DFT results

rock-salt zirconium nitride (space group No. 225) by PBE+SOC → C44 116.5 GPa, VRH Poisson's ratio 0.248, polycrystalline longitudinal sound velocity 7.795 km s⁻¹, transverse acoustic velocity v_T in polycrystalline form 4.515 km s⁻¹, Debye characteristic temperature from elastic data 647.9 K [experiment: C44 = 138 GPa (rock salt), Poisson's ratio = 0.25, Debye temperature = 515 K (calorimetric, heat capacity)]
Ta2NbN3 (space group No. 174) by SevenNet-0 (machine-learned potential) → volume per atom 12 Å³ per atom
HfWO5 (space group No. 6), (010) biaxial strain, ε = -3% by PET-OMat-S (machine-learned potential) → volume per atom 13 Å³ per atom
ordered Hf0.25Zr0.75O2 (space group No. 47), 9 GPa by WC → calculated smallest direct gap 3.411 eV
alpha-Ga4GeO8, 3 GPa by BLYP → hole effective mass (harmonic mean over directions) 3.172 m_0
SrPbHf2O6 (space group No. 121) by SevenNet-0 (machine-learned potential) → lowest zone-center optical phonon frequency (negative if imaginary) -81.97 1/cm
Li8VO6 (space group R-3) by PET-OMat-S (machine-learned potential) → volume per atom 8 Å³ per atom
ordered CdSe0.5Te0.5 (space group No. 8) by DFT (PBEsol) → a-axis lattice constant 23.08 Å, b-axis lattice constant 4.452 Å, c-axis length 7.269 Å, density ρ 5.754 g/cm^3, average nearest-neighbor distance 2.694 Å, angle between the a and c axes of the conventional cell 90.01 degrees
ordered Sn0.25Ge0.5Si0.25O2 (space group No. 12), uniaxially strained by +0.5% along [001] by MACE-MPA-0 (machine-learned potential) → E_strain 0.159 meV atom⁻¹, tension-positive uniaxial stress 1.032 GPa
SrAl2ZrO6 (space group P4/mmm) by MACE-MPA-0+D3(BJ) (machine-learned potential) → volume per atom 10 Å³ per atom
HgBa2Ca2Cu3O8 (space group No. 123), (100) biaxial strain, ε = +1.5% by DFT (PBEsol) → DOS near E_F (about ±0.4 eV) 0.147 states/eV per atom, E_strain 3.031 meV atom⁻¹, mean in-plane stress σ_∥ (positive = tensile) 2.359 GPa
tin dioxide, ultrathin sheet, in-plane uniaxial ε = +2%, ⊥ shortest lattice translation by DFT (PBE) (remark: doubtful) → hole effective mass (harmonic mean over directions) 3.735 m_0
ZrVCSi (space group No. 160) by DFT (PBEsol) → DOS near E_F (about ±0.2 eV) 0.693 states/eV per atom, ⟨v_F⟩ 2.916 10⁵ m/s, spin polarisation near the Fermi level 0.11 %, largest on-site spin moment 0.228 μB
Co5Rh (space group No. 25), constrained to the Ru5Rh lattice by DFT (r2SCAN) → magnetic moment 1.8 μB per atom
Mo3C2P (space group No. 155) by PET-OMat-S (machine-learned potential) → formation energy -0.1 eV atom⁻¹
rock-salt gallium nitride (space group No. 225) by GFN1-xTB (tight binding) → arithmetic mean of the Voigt and Reuss shear moduli 64.83 GPa, Young's modulus (Voigt–Reuss–Hill average) 163.0 GPa, C11 203.0 GPa, C12 66.45 GPa, C44 62.62 GPa, VRH Poisson's ratio 0.257 [experiment: GaN (P63mc): shear modulus = 123 GPa (isotropic average of measured elastic constants), Poisson's ratio = 0.18 (single crystal, 298 K); GaN (wurtzite, P63mc): Young's modulus = 287 GPa]